Calculated properties

According to optB88-vdW, Hf-site Te (Te_Hf) in tetragonal perovskite strontium hafnate (12.5% Te-doped) (remark: doubtful: the cell's symmetry or starting geometry may have kept it from a lower structure) has a calculated widest gap near the Fermi level of 2.498 eV and a calculated gap between filled and empty levels of 2.498 eV. In experiments on undoped SrHfO3 (cubic perovskite, Pm-3m), the band gap is 6.1 eV. At the HSE06 level, the neutral Y vacancy (V_Y) in monoclinic Rb₂KYF₆ (40-atom supercell) shows a calculated widest gap near the Fermi level of 3.968 eV, a calculated gap between filled and empty levels of 0.605 eV, a net spin moment of the cell of 3 μB and a largest spin moment on one atom of 0.527 μB. At the DD-RSH-CAM level, CaY₂Se₄ (space group P2/m) shows a calculated widest gap near the Fermi level of 2.390 eV and a calculated gap between filled and empty levels of 2.390 eV. According to BLYP, the neutral Ba vacancy (V_Ba) in BaCdS₂ (space group Pnma) (32-atom supercell) (remark: doubtful: the moment doesn't fit the electron count, so bands are partly filled on this k-mesh) has a calculated widest gap near the Fermi level of 1.847 eV and a calculated gap between filled and empty levels of 0.000 eV. According to DD-RSH-CAM, ScBiO3 (space group R-3) has a calculated widest gap near the Fermi level of 3.955 eV and a calculated gap between filled and empty levels of 3.955 eV. At the GW (G0W0 from HSE06) level, In substituting for Al (site 2 of 2) in Ga4Al4PAs7 (space group R3) (1 in 8) shows a calculated widest gap near the Fermi level of 0.411 eV and a calculated gap between filled and empty levels of 0.411 eV. At the HSE06@PBE level, a neutral O vacancy (2-fold site) in ZnSiO3 (space group R32) (40-atom cell) shows a calculated widest gap near the Fermi level of 3.245 eV and a calculated gap between filled and empty levels of 3.245 eV. According to DD-r2SCANH, Mg-site Pb (Pb_Mg) in double perovskite MgLa₂GeO₆ (1 out of 4) has a calculated widest gap near the Fermi level of 4.467 eV and a calculated gap between filled and empty levels of 4.467 eV. At the r2SCAN level, Ti-site Sb (Sb_Ti) in ramsdellite-type titanium dioxide (25% Sb-doped) shows a calculated widest gap near the Fermi level of 2.902 eV and a calculated gap between filled and empty levels of 0.000 eV. Experiment gives undoped TiO2 (anatase, I41/amd) a band gap of 3.2 eV. According to N12-SX, Si-site C (C_Si) in beta-molybdenum disilicide (1 out of 18) has a calculated widest gap near the Fermi level of 0.378 eV and a calculated gap between filled and empty levels of 0.378 eV. At the HSE06 level, the neutral Br vacancy (V_Br) (site 1 of 2) in Sc₇NiBr₁₂ (space group R3̄) (40-atom supercell) (remark: doubtful) shows a calculated widest gap near the Fermi level of 0.796 eV and a calculated gap between filled and empty levels of 0.796 eV. At the HISS level, a sheet of RhSbS3 shows a calculated widest gap near the Fermi level of 1.425 eV and a calculated gap between filled and empty levels of 1.425 eV. According to vdW-DF3-opt2, Al2SiO5 (space group Pnnm) has a calculated widest gap near the Fermi level of 4.641 eV and a calculated gap between filled and empty levels of 4.641 eV. When it is measured, the band gap is 9.2 eV (andalusite, 300 K, normal-incidence specular reflectance). At the r2SCAN level, neutral In on the Ga site (In_Ga) (site 2 of 3) in InGa₂As₃ (space group P4̄m2) (24-atom supercell) shows a calculated widest gap near the Fermi level of 0.513 eV and a calculated gap between filled and empty levels of 0.513 eV. At the vdW-DF-cx level, a neutral Mn self-interstitial (Mnᵢ) in ordered MnClBr₀.₅I₀.₅ (space group Cm) (24-atom supercell) (remark: doubtful: the moment doesn't fit the electron count, so bands are partly filled on this k-mesh) shows a calculated widest gap near the Fermi level of 1.076 eV and a calculated gap between filled and empty levels of 0.000 eV. At the r2SCAN level, In₇PbO₁₂ (space group P1̄) (far configuration) shows a calculated widest gap near the Fermi level of 0.843 eV and a calculated gap between filled and empty levels of 0.843 eV.